Li₉NTe₃ in No. 221
functional: AM05
calculated direct gap Eg,dir: 1.883 eV

In₄CdSb₄S in No. 160
functional: B1WC
calculated direct gap Eg,dir: 0.290 eV

SnO2 in Pbca, +1.5% biaxial strain in the (001) plane
functional: CAM-B3LYP
remark: doubtful: this method may have relaxed the cell to another structure than the given one
calculated direct gap Eg,dir: 5.327 eV
experimental value: unstrained SnO2 (rutile, P42/mnm): band gap = 3.8 eV (powder, UV-vis-NIR diffuse reflectance)

GaLiGe in No. 216, in the unit cell of LiAlGe
functional: HSE
calculated direct gap Eg,dir: 0.669 eV

ZnCd₂S₃ in No. 186
functional: evGW0@r2SCAN
calculated direct gap Eg,dir: 2.554 eV

TaLuO₄ in No. 119
functional: DD-r2SCANH
calculated direct gap Eg,dir: 5.539 eV

BiGaCd₂O₆ in No. 146
functional: DFT-LDA
remark: doubtful: the gap is so narrow that the bands may be crossed or inverted
calculated direct gap Eg,dir: 0.081 eV

Zr₃SiO₈ in No. 121, in the unit cell of Zr₃GeO₈
functional: mTASK
calculated direct gap Eg,dir: 5.536 eV

Zn₆S₅Te in No. 8, ε_[010] = -1%, uniaxial
functional: DD-RSH-CAM
calculated direct gap Eg,dir: 2.158 eV

ordered AgTe₀.₂₅S₁.₇₅ in No. 1, ε_biax = +2.4% in the (001) plane
functional: r²SCAN
calculated direct gap Eg,dir: 1.636 eV

NaRb2TlF6 in R-3, -1.5% biaxial strain in the (0001) plane
functional: HSE
calculated direct gap Eg,dir: 5.715 eV

AlGaAg₂O₄ in No. 187
functional: vdW-DF-cx
calculated direct gap Eg,dir: 2.100 eV